Calculated properties

ordered In0.5Ga0.5Sb (R-3m) / PET-OMAD-S (machine-learned potential) / bulk elastic modulus 55 GPa
ordered In0.5Ga0.5Se0.5Te0.5 (R3m), +1.5% equibiaxial strain in (0001) / PBE+D3(BJ) / lattice parameter a 4.110 Å / unit-cell edge length c 24.55 Å / ρ 5.426 g/cm3 / mean nearest-neighbour (NN) spacing 2.653 Å / minimum distance from Te to its nearest neighbors 2.811 Å / first-shell Te bond distance (max.) 2.811 Å
Al1 B5 P6 (Amm2), at a pressure of 4 GPa / PBE+D3(BJ) / first-shell B bond distance (max.) 1.929 Å / relative change in volume ΔV/V0 -9.652 %
La1 O6 Ta1 Ti1 (P312) / PET-OMat-S (machine-learned potential) / atomic volume 13.8 Å3/atom
WMoSe2Te2 (P21/m) / DFT (LDA) (remark: doubtful: it includes the strain energy of another functional's geometry) / formation energy per atom -0.37 eV per atom
HfTi3 (P4/mmm) / AM05 / atomic volume 17.9 Å3/atom
Bi1 Ge1 S4 Sb1 (I-4m2) / PET-OMat-S (machine-learned potential) / lowest zone-center optical phonon frequency (negative if imaginary) -164.0 cm-1
MgGeN2 (R3m) / HSEsol / calculated band gap Eg 1.16 eV; vs measured: MgGeN2 (Pna21): band gap = 4.28 eV (film, optical transmittance)